Calculated properties

Formula; Space group; Functional; B0 [GPa]; experimental value
Au₂RuLa₃; Cmmm; DFT (r2SCAN); 73; -
Zr₄C₂SbTe; P6̄m2; DFT (r2SCAN); 144; -
Cu6TiTaS8; P-4m2; DFT (r2SCAN); 40; -
Li₂Fe₃P₄O₁₄; P2₁/c; r2SCAN+U; 81; -
ReNbSi; P6̄2m; DFT (r2SCAN); 262; -
Au₃PtBa₈; C222; DFT (r2SCAN); 15; -
Pt2IrTe6; P-31m; r2SCAN+rVV10; 61; -
AgTiB; P3̄m1; DFT (r2SCAN); 139; -
MnAlO₅P; P2₁/c; r2SCAN+U; 81; -
HfFeB4; Cmmm; DFT (r2SCAN); 235; -
Sn₁₂YLa₃; P4/mmm; DFT (r2SCAN); 60; -
VZnAsO₆; P3̄1c; DFT (r2SCAN); 161; -
Ti2GaN; P63/mmc; DFT (r2SCAN); 171; bulk modulus = 189 GPa (powder, synchrotron XRD in a diamond anvil cell to 50 GPa)
SnInAu₄Sb₂; I4/mmm; DFT (r2SCAN); 84; -
CaNaBr₃; R3̄; r2SCAN+rVV10; 24; -
Zn₈Se₇S; F4̄3m; DFT (r2SCAN); 66; -
C₁₄H₁₈F₆N₂O₂; P1̄; r2SCAN+rVV10; 15; -
InRhSc₄; F4̄3m; DFT (r2SCAN); 81; -
SrRhIrP2; P3221; DFT (r2SCAN); 136; -
PdRhMg₄La₂; Amm2; DFT (r2SCAN); 55; -
Zr₃MgN; Cmcm; DFT (r2SCAN); 105; -
Zn₃WTi₄; P4/mmm; DFT (r2SCAN); 131; -
Fe₂C (diiron carbide); Pnnm; DFT (r2SCAN); 238; -
BaTiRhP2; I-4m2; DFT (r2SCAN); 80; -
NiSrAs₂; Cmcm; DFT (r2SCAN); 79; -
CaLaPd5Ga2; P4/mmm; DFT (r2SCAN); 101; -
AuNb₂; P4/nmm; DFT (r2SCAN); 187; -
IrCo₃; Imm2; DFT (r2SCAN); 237; -
CaBaSiO₄; P2₁/m; DFT (r2SCAN); 68; -
Ba2NiCuSb2; P-6m2; r2SCAN+rVV10; 55; -
Al₃MgBa; I4̄m2; DFT (r2SCAN); 48; -
Co2VO3(PO4); Cm; r2SCAN+U; 128; -